Calculated properties

| Crystal | Symmetry | System | experiment | Method | Remark | Result |
|---|---|---|---|---|---|---|
| Mn3Fe4 | R3, No. 146 | substitutional Al on the Fe site (Al_Fe) (site 2 of 2), substitution level 1/20 | - | r2SCAN+rVV10 | doubtful: it includes the strain energy of another functional's geometry | substitution energy -3.18 eV |
| marcasite-type NiSe2 | Pnnm | (001) surface, 3.6 Å film | - | HSE06 | doubtful | electron affinity 4.52 eV |
| Y3Cu4Si2 | C2/m, No. 12 | - | - | r²SCAN | - | shortest distance between two atoms 2.371 Å |
| CuRh2Sn2 | Pmma, No. 51 | neutral Cu antisite on the Rh site (Cu_Rh) (11-fold site), 30-atom simulation cell, with respect to the elemental phases | - | GGA-PBEsol | - | defect formation energy 0.91 eV |
| Ba2ZnAl2 | C2/m | - | - | GGA-PBEsol | - | density of states within about 0.4 eV of the Fermi level 0.777 states/eV per atom |
| Ba2Pd4AuSb3 | P-4m2, No. 115 | neutral Pd vacancy (V_Pd) (site 2 of 3), 30-atom simulation cell, with respect to the elemental phases | - | r²SCAN | - | defect formation energy 1.09 eV |
| CdTe (010) | Pbca, No. 61 | 9.2 Å thick film | bulk CdTe (F-43m): band gap 1.56 eV (bulk) | HSE06 | - | calculated band gap 2.41 eV |
| La4PdAg3 | P4/mmm | (110) surface, 13.2 Å film | - | HSE06 | doubtful: it includes the strain energy of another functional's geometry | surface energy 0.77 J/m² |
| ordered Mg0.5Cd0.25Zn0.25O | P-4m2, No. 115 | substitutional Ga on the Zn site (Ga_Zn), substitution level 1/8 | - | r²SCAN | - | calculated widest gap near the Fermi level 1.850 eV; calculated gap between filled and empty levels 0.000 eV |
| Y3Co2Zn | P4/mmm, No. 123 | - | - | PET-OMat-S (machine-learned potential) | - | energy of formation -0.21 eV per atom |
| Zr2WMoS8 | Pm | - | - | HISS | doubtful: the average over energy may be far from the value at the Fermi level itself, and can even change the other way | density of states within about 0.4 eV of the Fermi level 0.280 states/eV per atom |
| Ca4MgIn3 | R-3m, No. 166 | substitutional Sn on the Mg site (Sn_Mg), substitution level 1/4 | - | MS-B86bl | - | density of states within about 0.4 eV of the Fermi level 0.475 states/eV per atom |
| arsenopyrite-type FeAsSe (010) | - | 14.5 Å thick film | bulk FeAsSe (P21/c): band gap 0.6 eV (Arrhenius slope of resistivity) | HLE16 | - | calculated band gap 0.00 eV |
| Sr2ScIr4Ge3 | P-4m2, No. 115 | substitutional In on the Ge site (In_Ge) (4-fold site), substitution level 1/12 | - | GGA-PBEsol | - | substitution energy 0.03 eV |
| LiVTiSe4 | Cm | (010) surface, 6.9 Å film | - | MACE-MPA-0 (machine-learned potential) | - | surface energy 0.37 J/m² |
| CrIr2Pd (11-20) | R-3m, No. 166 | 13.4 Å thick film | - | vdW-DF-C09 | - | work function 4.66 eV |
| Sb2OS2 (100) | Cmc21, No. 36 | 7.7 Å thick film | - | GGA-PBEsol | doubtful: the cells may differ in a second way, such as a distortion that only some of them made, so their differences needn't come from the stated change | ionization potential 5.09 eV |
| NbRh (010) | P21/m, No. 11 | 11.4 Å thick film | - | r²SCAN | - | mean distance to the nearest neighbour 2.613 Å; distance between the film's outermost nuclei 9.104 Å; shortest distance between two atoms 2.599 Å |
| Lu3ScC3 | Cc, No. 9 | - | - | r²SCAN | - | calculated band gap 0.73 eV |
| AgZn2AlS4 | I-42m, No. 121 | - | - | GGA-PBEsol | - | energy of formation -0.78 eV per atom |
| Mg2Rh5GaB2 | P4/mbm | Cd substituting for Ga, 1 in 4 | - | GGA-PBEsol | - | substitution energy 1.88 eV |
| ordered Mg0.4Cd0.1Hg0.5Te | C2, No. 5 | - | - | r²SCAN | - | energy of formation -0.57 eV per atom |
| Ni9Ge2As | P4/mmm, No. 123 | neutral As vacancy (V_As), 48-atom simulation cell | - | LDA | - | density of states within about 0.4 eV of the Fermi level 0.828 states/eV per atom |
| Mg2CuNiGe2 (010) | Ibam, No. 72 | 12.3 Å thick film | - | HSE06 | doubtful: it includes the strain energy of another functional's geometry | surface energy 0.91 J/m² |
| Ge6SnSe8 | - | sheet | - | r²SCAN | - | electron affinity 4.70 eV |
| CrB-type NbB (100) | - | 4.9 Å thick film | NbB (Cmcm): work function 3.61 eV (298 K) | r²SCAN | - | work function 3.90 eV |
| BaAgIn6 | P4/mmm | neutral Ba vacancy, 32-atom cell | - | r²SCAN | - | density of states within about 0.4 eV of the Fermi level 0.335 states/eV per atom |
| BaAu3Si | R3m | (11-20) surface, 13.5 Å film | - | HSE03 | - | calculated band gap 0.00 eV |
| In3Al5N8 | Cm | Pb substituting for In (site 3 of 3), 1 in 9 | - | r²SCAN | - | lattice constant a 12.08 Å; lattice constant b 3.256 Å; lattice constant c 11.42 Å; mean distance from the doped site to its 4 nearest neighbours 2.217 Å; change in volume per atom 1.064 % |
| ordered AlP0.4As0.2Sb0.4 (100) | Imm2, No. 44 | 6.1 Å thick film | - | r²SCAN | - | electron affinity 4.98 eV |
| Sc2CuGa2 (100) | P4/mbm, No. 127 | 6.4 Å thick film | - | LDA | doubtful: it includes the strain energy of another functional's geometry | surface energy 1.91 J/m² |
| HfO2 | C2/m | (100) surface, 5.2 Å film | - | HSE06 | - | ionization potential 8.09 eV |